Calculated properties

Compound & Symmetry & Functional & Result & observed \\
\hline
Co1 Hf1 Si1 & Pnma & PET-OMat-S (machine-learned potential) & V/N 14.5 Å³ per atom & - \\
In1 Li1 O2 & P6$_3$/mmc & SCAN & theoretical bandgap 2.28 eV & In1 Li1 O2 (tetragonal, I41/amd): band gap 4.0 eV (powder, UV-vis diffuse reflectance) \\